cubic AuCs (Pm-3m, No. 221), 3 GPa by DFT (PBEsol) => atomic volume 31.2 Å^3/atom; vs observed: AuCs (Pm-3m) at ambient pressure: volume 38.71 Å³/atom (diffraction)
tetragonal ZnPbS2 (P-4m2, No. 115) by BLYP => calculated minimum direct band gap 1.599 eV
cubic antiperovskite Ca3NSb by DFT (PBEsol) => polycrystalline longitudinal elastic wave velocity v_l 5.906 km/s, transverse sound velocity v_t of the polycrystalline aggregate 3.730 km/s, Θ_D (elastic) 434.3 K
cubic MoCr3 (Fm-3m, No. 225) by PET-OMAD-S (machine-learned potential) => bulk modulus B 251 GPa